First-principles data

Within hybrid DFT (HSE06), Na$_2$MgMn$_2$O$_6$ in R$\bar{3}$ is found to have a theoretical direct gap E$_g$^dir of 4.04 eV. PbAl$_4$O$_7$ in Pmn2$_1$ was studied in hybrid DFT (HSE06), where its theoretical direct gap E$_g$^dir equals 5.69 eV, its theoretical energy gap including spin-orbit interaction equals 4.79 eV and its theoretical E$_g$^dir (with SOC) equals 5.27 eV. SrEuZnTe$_3$ in Cmcm was studied in r²SCAN+rVV10, where its theoretical direct gap E$_g$^dir equals 0.13 eV and its theoretical energy gap including spin-orbit interaction equals 0.00 eV. Within hybrid DFT (HSE06), Fr2RbCeCl6 in Fm-3m is found to have a theoretical direct gap E$_g$^dir of 4.33 eV. Fr2MoBr6 in Fm-3m was studied in r²SCAN+U+rVV10, where its theoretical direct gap E$_g$^dir equals 1.13 eV and its theoretical energy gap including spin-orbit interaction equals 0.93 eV. Within hybrid DFT (HSE06), CoC$_4$O$_4$·4H$_2$O in C2/c is found to have a theoretical direct gap E$_g$^dir of 3.41 eV. Li2AgNiF6 in P1 was studied in hybrid DFT (HSE06), where its theoretical direct gap E$_g$^dir equals 2.48 eV. Within hybrid DFT (HSE06), NaBaNpCl$_6$ in P$\bar{3}$1c is found to have a theoretical direct gap E$_g$^dir of 3.84 eV. Within hybrid DFT (HSE06), francium chloride (FrCl) in Fm$\bar{3}$m is found to have a theoretical direct gap E$_g$^dir of 5.75 eV, a theoretical energy gap including spin-orbit interaction of 5.35 eV and a theoretical E$_g$^dir (with SOC) of 5.61 eV. Ba$_7$Ag(BO$_3$)$_6$ in P$\bar{1}$ was studied in hybrid DFT (HSE06), where its theoretical direct gap E$_g$^dir equals 0.38 eV. Na$_2$PtH$_8$ in C2/m was studied in hybrid DFT (HSE06), where its theoretical direct gap E$_g$^dir equals 5.69 eV, its theoretical energy gap including spin-orbit interaction equals 5.35 eV and its theoretical E$_g$^dir (with SOC) equals 5.57 eV. Within DFT (r2SCAN), MgScGaO$_4$ in Imma is found to have a theoretical direct gap E$_g$^dir of 3.63 eV. 3c-Fe$_7$Se$_8$ was studied in hybrid DFT (HSE06), where its theoretical direct gap E$_g$^dir equals 1.16 eV. Within hybrid DFT (HSE06), MnGeOSe in P4/nmm is found to have a theoretical direct gap E$_g$^dir of 1.48 eV. CaCu$_2$F$_6$ in C2/m was studied in DFT (r2SCAN), where its theoretical direct gap E$_g$^dir equals 1.67 eV. CsYP2Se5S2 in C2 was studied in hybrid DFT (HSE06), where its theoretical direct gap E$_g$^dir equals 2.36 eV and its theoretical energy gap including spin-orbit interaction equals 2.35 eV. C$_3$H$_{12}$GaP in P2$_1$/m was studied in hybrid DFT (HSE06), where its theoretical direct gap E$_g$^dir equals 6.28 eV and its theoretical energy gap including spin-orbit interaction equals 6.12 eV. Within hybrid DFT (HSE06), dithorium oxide phosphate (Th$_2$O(PO$_4$)$_2$) in Cmce is found to have a theoretical direct gap E$_g$^dir of 6.95 eV, a theoretical energy gap including spin-orbit interaction of 6.83 eV and a theoretical E$_g$^dir (with SOC) of 6.83 eV. manganese(II) arsenate (Mn$_3$(AsO$_4$)$_2$) in P2$_1$/c was studied in hybrid DFT (HSE06), where its theoretical direct gap E$_g$^dir equals 3.49 eV. BiZnF$_5$ in C2/c was studied in hybrid DFT (HSE06), where its theoretical direct gap E$_g$^dir equals 5.47 eV, its theoretical energy gap including spin-orbit interaction equals 4.71 eV and its theoretical E$_g$^dir (with SOC) equals 4.78 eV. In the lab, LaZnAsO (tetragonal ZrCuSiAs-type, P4/nmm) shows a band gap of 1.5 eV (quoted from earlier work). LaZnAsO in R-3m was studied in DFT (r2SCAN), where its theoretical direct gap E$_g$^dir equals 1.25 eV. Within r²SCAN+rVV10, RbLaGe$_2$Cl$_8$ in P$\bar{1}$ is found to have a theoretical direct gap E$_g$^dir of 3.93 eV. Within hybrid DFT (HSE06), BaMg$_2$(AsO$_4$)$_2$ in R$\bar{3}$ is found to have a theoretical direct gap E$_g$^dir of 5.76 eV and a theoretical energy gap including spin-orbit interaction of 5.74 eV. K4AuBr3 in Cmmm was studied in hybrid DFT (HSE06), where its theoretical direct gap E$_g$^dir equals 3.77 eV, its theoretical energy gap including spin-orbit interaction equals 3.69 eV and its theoretical E$_g$^dir (with SOC) equals 3.69 eV. Within DFT (r2SCAN), K2Ag4Se3 in C2/m is found to have a theoretical direct gap E$_g$^dir of 0.23 eV. Within hybrid DFT (HSE06), Cu$_3$Fe$_2$(SeO$_3$)$_6$ in P2$_1$/c is found to have a theoretical direct gap E$_g$^dir of 3.41 eV. Within hybrid DFT (HSE06), MoO(PO$_4$) in Cc is found to have a theoretical direct gap E$_g$^dir of 2.31 eV. BaSm$_2$Se$_4$ in Pnma was studied in hybrid DFT (HSE06) (remark: 4f levels left out), where its theoretical direct gap E$_g$^dir equals 2.07 eV. Within hybrid DFT (HSE06), SrSmCuS$_3$ in Pnma (remark: 4f levels left out) is found to have a theoretical direct gap E$_g$^dir of 2.15 eV. Within r²SCAN+rVV10, UOI$_3$ in C2/m is found to have a theoretical direct gap E$_g$^dir of 0.64 eV and a theoretical energy gap including spin-orbit interaction of 0.44 eV. ZnCoSnF6 in P312 was studied in hybrid DFT (HSE06), where its theoretical direct gap E$_g$^dir equals 4.70 eV and its theoretical energy gap including spin-orbit interaction equals 4.52 eV. Within hybrid DFT (HSE06), CuC$_5$O$_2$N$_2$H$_3$Br in Pmc2$_1$ is found to have a theoretical direct gap E$_g$^dir of 1.60 eV.